Computed values

* AgZn2GaSe4 (space group I-42m), +1.2% uniaxial strain along [110]: HSE06 computed band gap 1.8 eV
* ordered Ba0.5Ca0.5As (space group P-6m2), +2% [1-100] uniaxial strain: r²SCAN computed band gap 0.2 eV
* ordered Sr0.5Ca0.5RuGe (space group P4mm): AM05 computed band gap 0.0 eV
* V (space group Im-3m): PBEsol+DMFT computed band gap 0.0 eV [measured: band gap = 0 eV (a metal, no gap)]
* SrTe (space group R3m): r²SCAN computed band gap 2.2 eV [measured: SrTe (Fm-3m): smallest direct gap = 3.6 eV (optical spectroscopy)]
* WO2Cl2 (space group Pmc21): mTASK computed band gap 3.1 eV [measured: WO2Cl2 (Cc): band gap = 2.8 eV (UV-vis diffuse reflectance)]
* beta-BeO, biaxial ε_∥ = +3%, (110) plane: GGA-PBEsol computed band gap 6.5 eV [measured: unstrained BeO (P63mc): band gap = 10.5 eV (300 K, average over anisotropy)]
* TaVN2 (space group P31m), using the TaNbN2 cell parameters: HISS (remark: doubtful) computed band gap 0.3 eV
* hexagonal Li3Sb: B1WC computed band gap 1.1 eV [measured: band gap = 1.0 eV (α, Na3As type, thermal gap, approximate)]
* ScOBr (space group P4/nmm): GW (G₀W₀@r2SCAN) computed band gap 6.1 eV
* In2NSb (space group Pmc21): HISS computed band gap 0.0 eV
* TaNiGe (space group P-62m): HSE06 computed band gap 0.0 eV
* AgCoZnGa (space group F-43m), using the IrCoZnGa cell parameters: HSE06 computed band gap 0.0 eV
* AgInSn (space group P63mc): HISS computed band gap 0.0 eV
* Ga2SiSe (space group I-42d), +1% biaxial strain in the (100) plane, other dimensions held: r2SCAN+D3(BJ) computed band gap 1.3 eV
* ordered CdSe0.25Te0.75 (space group P4/mmm): r²SCAN computed band gap 0.0 eV
* Cu2SnTe3 (space group Imm2), +1.6% (001) biaxial strain, out-of-plane dimension fixed: HSE12s (remark: doubtful) computed band gap 0.3 eV
* LaYS3 (space group Cmcm): revTPSS computed band gap 0.9 eV [measured: LaYS3 (P21/m): band gap = 2.0 eV (at an unstated temperature)]
* Ba2ScO3 (space group Immm), +0.75% [001] uniaxial strain: HSE06 computed band gap 0.0 eV
* Hf3Ru2Cu (space group P4/mmm): HSE06 computed band gap 0.0 eV
* MgMnPt2 (space group Pmmm), external pressure of 1.5 GPa: r²SCAN computed band gap 0.0 eV
* ScInN2 (space group R-3m), at 6 GPa: r²SCAN computed band gap 2.3 eV
* Ag3AlGa2O6 (space group C2/m): HSE06 computed band gap 2.3 eV
* ordered ScInSe2.5S0.5 (space group Cm), using the Y2In2Se5S cell parameters: r2SCAN+D3(BJ) computed band gap 0.9 eV
* PbSn2ZnS4 (space group Cm): r2SCAN+rVV10+SOC computed band gap 1.1 eV
* YAgO2 (space group P63/mmc): r²SCAN computed band gap 2.9 eV
* TaMnCoAl (space group F-43m), external pressure of 3 GPa: mTASK computed band gap 0.6 eV
* Al3PSb2 (space group I-4m2), biaxial ε_∥ = -0.5%, (110) plane: AM05 computed band gap 0.8 eV
* Li2O (space group P42/mnm), +3% (001) biaxial strain, out-of-plane dimension fixed: HSEsol computed band gap 4.6 eV [measured: unstrained Li2O (Fm-3m): band gap = 8.0 eV (single crystal)]
* ordered BaS0.5Te0.5 (space group R3m): HSE06 computed band gap 2.5 eV
* Pb2CdSn2S5 (space group R-3m): vdW-DF3-opt1 computed band gap 0.3 eV
* MgLuNO (space group Pmma): DD-r2SCANH computed band gap 3.3 eV